| Formula | Symmetry | System | measured | Theory | Remark | Result |
|---|---|---|---|---|---|---|
| CuBiH4 | Cmmm | at 3 GPa | - | r2SCAN+D3(BJ)-ATM | doubtful: it relaxed to a cell whose proportions differ from the given one's by over 8% | DOS within ~0.2 eV of E_F 0.187 states/eV per atom |
| InSn | P63/mmc | +1% biaxial strain in the (11-20) plane | - | MACE-MPA-0 (machine-learned potential) | - | softest optical mode frequency at q = 0 (negative if unstable) 61.13 cm⁻¹ |
| AgPt3 | Pm-3m | - | - | BLYP | - | compression modulus 172 GPa |
| O7Sc3Ta | C2221 | +1.6% biaxial strain in the (010) plane, other dimensions held | - | GGA-PBEsol | - | conduction-band effective mass 1.40 mₑ |
| Si3GeN4SeO | P1 | P1 order with 46% unlike pairs | - | MACE-MPA-0 (machine-learned potential) | - | average volume per atom 13.5 Å³ per atom |
| Pb2SeCTe5 | P3m1 | - | - | rev-vdW-DF2 | - | calculated density 7.352 g/cc; mean nearest-neighbour distance 2.896 Å; a-axis lattice constant 4.156 Å; c-axis lattice parameter 17.26 Å |
| AsGa2P | P-4m2 | on the lattice of In2PAs | - | PET-OMAD-S (machine-learned potential) | without LO-TO splitting | ω_max(Γ) 261 cm⁻¹ |
| BaPtSn | P-6m2 | - | - | RPBE | doubtful: it includes the strain energy of another functional's geometry | ΔE_f -0.69 eV atom⁻¹ |
| Br4Sn | P21/c | at 4 GPa | - | r2SCAN+D3(BJ) | - | longest Br bond length in the first coordination shell 2.443 Å; volume strain ε_V -20.75 % |
| CaIn2 | P63/mmc | - | - | GGA-PBEsol | - | average volume per atom 26.1 Å³ per atom |
| delafossite AlCuO2 | R-3m | - | - | GGA-PBEsol | - | E − E(P3m1) -473.1 meV atom⁻¹ |
| HgPb2Sn | Cm | at 4.5 GPa | - | r²SCAN | - | average volume per atom 26.4 Å³ per atom |
| C2N2Nb3W | Pm | - | - | GGA-PBEsol | - | DOS within ~0.2 eV of E_F 0.374 states/eV per atom |
| rutile O2Sn | - | +2% biaxial strain in the (001) plane | - | GGA-PBEsol | - | (001) out-of-plane strain -1.303 % |
| NiSe | Fm-3m | +1.5% biaxial strain in the (001) plane | unstrained NiSe (P63/mmc): volume 15.51 Å³/atom (diffraction) | GGA-PBE | - | average volume per atom 16.0 Å³ per atom |
| Lu5Ni2Cd4 | Pbam | - | - | GGA-PBE | - | net magnetization 0.00 μB/atom |
| C5Nb3Ta2 | R-3m | on the lattice of Ta2Nb3N5 | - | DFT-LDA | - | DOS within ~0.2 eV of E_F 0.341 states/eV per atom |
| HfN2Zr | C2/m | - | - | GGA-PBEsol | - | DOS within ~0.4 eV of E_F 0.351 states/eV per atom |
| BiNaS2 | R-3m | -1.6% biaxial strain in the (0001) plane | - | PET-MAD-S 1.6 (machine-learned potential) | - | average volume per atom 23.5 Å³ per atom |
| FePt | P-6m2 | - | FePt (P4/mmm): volume 13.70 Å³/atom (diffraction) | EAM (force field) | - | average volume per atom 12.4 Å³ per atom |
| Pb3Se2Te | P-3m1 | +1.5% biaxial strain in the (0001) plane | - | PW91 | - | softest optical mode frequency at q = 0 (negative if unstable) 15.66 cm⁻¹ |
| AsIn5P4 | R3m | +4.5% shear strain between [0001] and [1-100] | - | HSE | - | calculated minimum direct band gap 0.989 eV |
| TiReGe | P-62m | -1% uniaxial strain along [11-20] | - | r²SCAN | doubtful: the k-mesh, or the interpolation on it, may be too coarse | DOS within ~0.2 eV of E_F 0.219 states/eV per atom |
| Ti5C2N3 | R-3m | +1% biaxial strain in the (0001) plane | - | GGA-PBEsol | - | average volume per atom 9.7 Å³ per atom |